Computed values

- orthorhombic Sr6AgIn5 in No. 65: DFT-r2SCAN elastic shear modulus 16.8 GPa, modulus of elasticity 42.7 GPa, Poisson's ratio σ 0.27, density ρ 5.09 g/cc, bulk modulus (K) 30.8 GPa, A^U 2.3
- Pr3UO6Cl3 in P63/m: DFT-r2SCAN elastic shear modulus 46.0 GPa, modulus of elasticity 118 GPa, Poisson's ratio σ 0.28, density ρ 6.60 g/cc, bulk modulus (K) 90.5 GPa, A^U 0.23
- orthorhombic Ti2Ta3B6 in No. 65: DFT-r2SCAN elastic shear modulus 233 GPa, modulus of elasticity 545 GPa, Poisson's ratio σ 0.17, density ρ 10.3 g/cc, bulk modulus (K) 276 GPa, A^U 0.09
- orthorhombic Ti2Bi3Sb in No. 42: DFT-r2SCAN elastic shear modulus 41.9 GPa, modulus of elasticity 106 GPa, Poisson's ratio σ 0.27, density ρ 9.85 g/cc, bulk modulus (K) 75.7 GPa, A^U 0.55
- cubic SrIrP in No. 198: DFT-r2SCAN elastic shear modulus 35.4 GPa, modulus of elasticity 95.9 GPa, Poisson's ratio σ 0.35, density ρ 8.09 g/cc, bulk modulus (K) 108 GPa, A^U 0.58
- rhombohedral Cs2Cu3SnF12 in No. 166: DFT-r2SCAN elastic shear modulus 19.4 GPa, modulus of elasticity 50.0 GPa, Poisson's ratio σ 0.29, density ρ 4.48 g/cc, bulk modulus (K) 38.5 GPa, A^U 0.38
- tetragonal MgPd2Ga2 in No. 127: DFT-r2SCAN elastic shear modulus 47.3 GPa, modulus of elasticity 126 GPa, Poisson's ratio σ 0.33, density ρ 7.90 g/cc, bulk modulus (K) 125 GPa, A^U 0.24
- orthorhombic CsNaHgSe2 in No. 67: r²SCAN+rVV10 elastic shear modulus 9.4 GPa, modulus of elasticity 24.0 GPa, Poisson's ratio σ 0.28, density ρ 5.27 g/cc, bulk modulus (K) 17.9 GPa, A^U 0.20
- monoclinic Ta3VIr4 in No. 10: DFT-r2SCAN elastic shear modulus 122 GPa, modulus of elasticity 321 GPa, Poisson's ratio σ 0.32, density ρ 18.4 g/cc, bulk modulus (K) 289 GPa, A^U 0.71
- monoclinic YP3O9 (yttrium metaphosphate) in No. 9: DFT-r2SCAN elastic shear modulus 27.3 GPa, modulus of elasticity 65.2 GPa, Poisson's ratio σ 0.19, density ρ 2.82 g/cc, bulk modulus (K) 33.6 GPa, A^U 0.91
- orthorhombic V2CoGa in No. 71: DFT-r2SCAN elastic shear modulus 76.6 GPa, modulus of elasticity 200 GPa, Poisson's ratio σ 0.31, density ρ 7.50 g/cc, bulk modulus (K) 172 GPa, A^U 3.3
- tetragonal SrMg2ZnSi in No. 107: DFT-r2SCAN elastic shear modulus 39.3 GPa, modulus of elasticity 92.9 GPa, Poisson's ratio σ 0.18, density ρ 3.30 g/cc, bulk modulus (K) 48.8 GPa, A^U 0.02
- quartz-type boron phosphate: DFT-r2SCAN elastic shear modulus 88.7 GPa, modulus of elasticity 203 GPa, Poisson's ratio σ 0.15, density ρ 3.05 g/cc, bulk modulus (K) 94.2 GPa, A^U 0.42; vs experiment: density = 3.069 g/cm³ (quartz type, X-ray density); BPO4 (I-4): bulk modulus = 56 GPa (powder, high-pressure X-ray diffraction)
- orthorhombic Mg2FeCuGa4 in No. 38: DFT-r2SCAN elastic shear modulus 36.5 GPa, modulus of elasticity 95.4 GPa, Poisson's ratio σ 0.31, density ρ 5.79 g/cc, bulk modulus (K) 82.9 GPa, A^U 0.28
- CaAgScF6 in P42nm: DFT-r2SCAN elastic shear modulus 16.2 GPa, modulus of elasticity 45.0 GPa, Poisson's ratio σ 0.39, density ρ 3.68 g/cc, bulk modulus (K) 65.2 GPa, A^U 4.2
- SrNiCuIn in R3m: DFT-r2SCAN elastic shear modulus 24.8 GPa, modulus of elasticity 65.0 GPa, Poisson's ratio σ 0.31, density ρ 6.02 g/cc, bulk modulus (K) 53.4 GPa, A^U 1.7
- Er3CuSnS7 in P63: DFT-r2SCAN elastic shear modulus 31.7 GPa, modulus of elasticity 82.1 GPa, Poisson's ratio σ 0.30, density ρ 6.02 g/cc, bulk modulus (K) 66.8 GPa, A^U 0.16
- monoclinic Ti4VFe in No. 12: DFT-r2SCAN elastic shear modulus 56.7 GPa, modulus of elasticity 146 GPa, Poisson's ratio σ 0.29, density ρ 5.41 g/cc, bulk modulus (K) 114 GPa, A^U 0.37
- rhombohedral MgSeO3·6H2O in No. 146: r²SCAN+rVV10 elastic shear modulus 12.6 GPa, modulus of elasticity 33.8 GPa, Poisson's ratio σ 0.34, density ρ 2.18 g/cc, bulk modulus (K) 29.6 GPa, A^U 1.3; vs experiment: density = 2.09 g/cm³
- orthorhombic Sr2AgN in No. 63: DFT-r2SCAN elastic shear modulus 24.4 GPa, modulus of elasticity 61.8 GPa, Poisson's ratio σ 0.26, density ρ 5.10 g/cc, bulk modulus (K) 43.5 GPa, A^U 0.09
- SrLaO2(O2) in Cm: DFT-r2SCAN elastic shear modulus 26.9 GPa, modulus of elasticity 71.2 GPa, Poisson's ratio σ 0.32, density ρ 4.85 g/cc, bulk modulus (K) 62.5 GPa, A^U 0.70
- hexagonal Rb2HgCdSb2 in No. 187: r²SCAN+rVV10 elastic shear modulus 16.5 GPa, modulus of elasticity 40.6 GPa, Poisson's ratio σ 0.23, density ρ 5.56 g/cc, bulk modulus (K) 21.0 GPa, A^U 1.2
- YAl2Ge2 in P-3m1: DFT-r2SCAN elastic shear modulus 40.4 GPa, modulus of elasticity 104 GPa, Poisson's ratio σ 0.28, density ρ 4.63 g/cc, bulk modulus (K) 79.1 GPa, A^U 1.0
- rhombohedral Ca3YPt8 in No. 160: DFT-r2SCAN elastic shear modulus 65.6 GPa, modulus of elasticity 172 GPa, Poisson's ratio σ 0.31, density ρ 13.1 g/cc, bulk modulus (K) 154 GPa, A^U 0.27
- orthorhombic Ag2PSe3 (silver hexaselenohypodiphosphate) in No. 19: DFT-r2SCAN elastic shear modulus 13.7 GPa, modulus of elasticity 36.3 GPa, Poisson's ratio σ 0.32, density ρ 5.79 g/cc, bulk modulus (K) 32.5 GPa, A^U 0.41
- V2RhC in R-3m: DFT-r2SCAN elastic shear modulus 113 GPa, modulus of elasticity 296 GPa, Poisson's ratio σ 0.31, density ρ 7.90 g/cc, bulk modulus (K) 256 GPa, A^U 1.3
- monoclinic AgSeO4 in No. 15: DFT-r2SCAN elastic shear modulus 12.7 GPa, modulus of elasticity 31.7 GPa, Poisson's ratio σ 0.24, density ρ 4.48 g/cc, bulk modulus (K) 16.5 GPa, A^U 6.1
- weberite-type Na2NiAlF7: r²SCAN+U elastic shear modulus 42.0 GPa, modulus of elasticity 106 GPa, Poisson's ratio σ 0.26, density ρ 3.40 g/cc, bulk modulus (K) 72.7 GPa, A^U 0.19
- tetragonal Zn2SnO4 (zinc orthostannate) in No. 91: DFT-r2SCAN elastic shear modulus 64.8 GPa, modulus of elasticity 172 GPa, Poisson's ratio σ 0.33, density ρ 6.42 g/cc, bulk modulus (K) 164 GPa, A^U 0.49; vs experiment: Zn2SnO4 (inverse cubic spinel, Fd-3m): bulk modulus = 150 GPa (300 K, high-pressure synchrotron powder XRD); Zn2SnO4 (spinel, Fd-3m): density = 6.393 g/cm³ (X-ray density)
- orthorhombic Mg2AgGa3 in No. 25: DFT-r2SCAN elastic shear modulus 18.7 GPa, modulus of elasticity 51.2 GPa, Poisson's ratio σ 0.37, density ρ 5.60 g/cc, bulk modulus (K) 62.9 GPa, A^U 0.57
- tetragonal CaY2In2 in No. 127: DFT-r2SCAN elastic shear modulus 28.9 GPa, modulus of elasticity 73.0 GPa, Poisson's ratio σ 0.27, density ρ 5.05 g/cc, bulk modulus (K) 51.6 GPa, A^U 2.2
- V3Ni2Rh3 in Immm: DFT-r2SCAN elastic shear modulus 97.6 GPa, modulus of elasticity 257 GPa, Poisson's ratio σ 0.32, density ρ 9.44 g/cc, bulk modulus (K) 232 GPa, A^U 0.81